r2SCAN gives VNbAg$_{2}$K$_{4}$S$_{8}$ (F222) an electron effective mass m* of 4.14 mₑ.
PBEsol gives Sn$_{2}$CdZnO$_{6}$ (Cm) an electron effective mass m* of 0.17 mₑ.
r²SCAN+D3(BJ) gives a sheet of WMoS2Se2 (Cm) (2 layers) an electron effective mass m* of 0.46 mₑ.
r2SCAN predicts that a 2D slab of Ga$_{3}$In$_{3}$Se$_{4}$Te$_{2}$ has an electron effective mass m* of 0.20 mₑ.
PBEsol gives SnIn$_{2}$SiO$_{7}$ (Cm) an electron effective mass m* of 0.27 mₑ.
PBE+D3(BJ) predicts that rhombohedral indium(II) selenide has an electron effective mass m* of 0.06 mₑ. In the lab, it shows an electron mass of 0.081 m_e (layered, along c, cyclotron resonance).
r2SCAN predicts that SnGeSi14 (Amm2) has an electron effective mass m* of 0.28 mₑ.
PBE+D3(BJ) gives Mo$_{2}$TeS$_{3}$ (Cm) (remark: doubtful) an electron effective mass m* of 0.57 mₑ.
PBE gives Sn$_{2}$SiGeO$_{8}$ (Immm) an electron effective mass m* of 0.21 mₑ.
rev-vdW-DF2 gives a 2D slab of chromium phosphorus tetrasulfide (C2/m) (2 ML) an electron effective mass m* of 0.88 mₑ.
PBE+D3(BJ) gives InGaSeTe (R3m) an electron effective mass m* of 0.07 mₑ.
r2SCAN gives Rb$_{4}$B$_{4}$Se$_{9}$S$_{3}$ (P1) an electron effective mass m* of 1.29 mₑ.
PBE+D3(BJ) gives 3R-MoSSe (R3m) an electron effective mass m* of 0.60 mₑ.
LDA gives InScN$_{2}$ (P4/mmm) (remark: doubtful) an electron effective mass m* of 0.30 mₑ.
PBEsol predicts that Al$_{2}$YLaO$_{6}$ (I-42m) has an electron effective mass m* of 0.63 mₑ.
PBE+D3(BJ) gives a sheet of ScSbTe3 (P2/m) (1 layer) an electron effective mass m* of 0.28 mₑ.